Crystal  Symmetry  System  experiment  Theory  Remark  Result
AlB₂P₂Sb  P3m1, No. 156  -  -  GW (G0W0@PBE)  -  calculated minimum direct energy gap 1.140 eV
LuAgPF  R3m, No. 160  at 8 GPa  -  HSE06@PBE  -  calculated minimum direct energy gap 1.624 eV
L12 PtAu3  Pm-3m  -0.5% uniaxial strain along [111]  -  DFT (PBEsol)  doubtful: the k-mesh, or the interpolation on it, may be too coarse  electronic DOS in a window of about ±0.2 eV centered on the Fermi energy 0.467 states/eV per atom; mean carrier speed at the Fermi energy 6.850 10⁵ m/s
GeSiS2Se2  P1  P1 order with 58% unlike pairs  -  rVV10  doubtful  direction-averaged hole mass mh (harmonic mean) 0.640 m₀
InNaO  P4/mmm  -  -  DFT (PBEsol)  -  ρ 5.128 g/cc; mean nearest-neighbour distance 2.271 Å; a-axis lattice constant 3.347 Å; length of lattice vector c 4.445 Å; mean distance d_avg of the 2 nearest atoms from the Na site 2.367 Å
YTaO₄ (yttrium tantalum oxide)  P4̄m2, No. 115  at 16 GPa  YTaO4 (C2/c) at ambient pressure: band gap 5.0 eV (transmittance)  DFT (PBEsol)  -  calculated minimum direct energy gap 2.764 eV
Mo2Se3Te  Imm2  -  -  r²SCAN+D3(BJ)  -  longest Se bond length in the first coordination shell 2.540 Å
TaSiC2  P63mc  -  -  DFT-LDA  -  electronic DOS in a window of about ±0.2 eV centered on the Fermi energy 0.342 states/eV per atom
Hf₂SnO₆ (hafnium tin oxide)  P3̄m1, No. 164  -  -  MACE-MPA-0 (machine-learned potential)  -  average volume per atom 11.0 Å³/atom
ZrAgSi2  P4/nmm  +5.4% shear strain between [110] and [001]  -  TPSS  -  electronic DOS in a window of about ±0.2 eV centered on the Fermi energy 0.400 states/eV per atom
SnSi₂Ge₃  P3m1, No. 156  -  -  LDA (VWN)  -  electronic DOS in a window of about ±0.2 eV centered on the Fermi energy 0.058 states/eV per atom
NaClF2  R-3m  -  -  DFT (PBEsol)  -  average volume per atom 15.7 Å³/atom